Compound  Space group  Case  Method  Calculated smallest direct gap [eV]  experiment
B1 ZnO  -  -  PBEsol+D3(BJ)  2.208  ZnO (P63mc): band gap 3.4 eV
RbBSe3  P2_1/c  -  HSE06@PBE  2.652  -
beta-MgCl2  P-3m1  sheet, 1 layer  rSCAN  6.934  bulk MgCl2 (R-3m): band gap 9.2 eV
Al2GaSb3(11-20) surface  P3m1  d_slab = 8.7 Å  HSE06  1.649  -
ordered InTe0.5Se0.5  R3m  freestanding sheet, 2 monolayers  PW91  0.864  -
WS2  P63/mmc  sheet, 2 layers  PBE+SOC  1.644  bulk WS2 (P63/mmc): smallest direct gap 1.97 eV (spectroscopic ellipsometry)
ZnCd2MgS4  P3m1  -  HSE06@PBE  2.562  -
ordered Hg0.5Zn0.5F2  -  slab cut parallel to the (100) plane, thickness ≈ 10 Å, indexed as {110} in the underlying tetragonal cell  HSE06@PBE  3.748  -
BiBaNa(10-10) surface  P-62m  d_slab = 7.4 Å  HSE06@PBE  0.722  -
ordered WS0.5Se1.5  P2/m  freestanding sheet, layer number N = 1  r²SCAN  1.807  -
ordered Sn0.25Ge0.75Se  P2_1/m  -  rev-vdW-DF2  0.637  -
wurtzite GaN  P63mc  (10-10) surface, 11.2 Å film  PBE  1.490  bulk GaN (wurtzite, P63mc): band gap 3.5 eV
wurtzite AlN  -  -  PBE0@PBE  5.998  band gap 6.3 eV (hexagonal)
LaYO3  P21/m  (010) surface, 5.6 Å film  HSE06@PBE  4.006  -
Cs2PtBr6  -  (110) film, about 8 Å thick (on the ordered crystal's own axes), with F for the outermost Br  HSE06@PBE  2.935  -
AlAs  -  slab cut parallel to the (110) plane, film thickness ~14 Å  HSE06  2.084  -
Y2O3(010) surface  Pccn  d_slab = 18.2 Å  r²SCAN  2.438  bulk Y2O3 (cubic, Ia-3): band gap 5.6 eV
Ge5Si2C3(11-20) surface  R3m  d_slab = 6.9 Å  LDA  0.254  -
YNbO4  P2/c  (001) surface, 10.6 Å film  HSE06@PBE  5.589  bulk YNbO4 (C2/c): band gap 4.1 eV (powder, absorption edge and luminescence excitation)
AgAlSSe  Cc  -  PBE0@PBE  3.241  -
tetragonal HfO2(100) surface  -  d_slab = 5.4 Å  LDA  2.650  bulk HfO2 (monoclinic, P21/c): smallest direct gap 5.61 eV (powder, 300 K, diffuse reflectance)
SnGeBi4Te8  C2/m  sheet, 2 layers  HSE06@PBE  0.998  -
GeS  R3m  -  GLLB-SC  0.462  GeS (Pnma): smallest direct gap 1.59 eV (single crystal, 295 K, photoreflectance)
MoSeTe  Cm  freestanding sheet, 3 monolayers  PBE+D3(BJ)  0.665  -
InGaS2  P-3m1  -  HSEsol  1.822  -
GaIn2P2As(010) surface  Imm2  d_slab = 6.1 Å  HSE06@PBE  1.476  -
ScCsF4(100) surface  I-4m2  d_slab = 12.2 Å  optB88-vdW  5.627  -
ordered Mg0.5Zn0.5Se  R3m  -  HSE06+D3(BJ)-ATM  2.765  -
HfSSe  C2/m  -  rev-vdW-DF2  0.647  -
ordered GeSe0.5Te0.5  P2_1/m  -  GLLB-SC  0.529  -
GaAlSbBi  -  slab cut parallel to the (11-20) plane, thickness t ≈ 9 Å (ordered-cell indices), As substitution at the outermost Bi sites  PBE  0.679  -
InGaN2  P3m1  (11-20) surface, 6.7 Å film  HSE06@PBE  1.836  In0.5Ga0.5N (alloy, wurtzite, P63mc): band gap 1.75 eV (film, 295 K, optical absorption)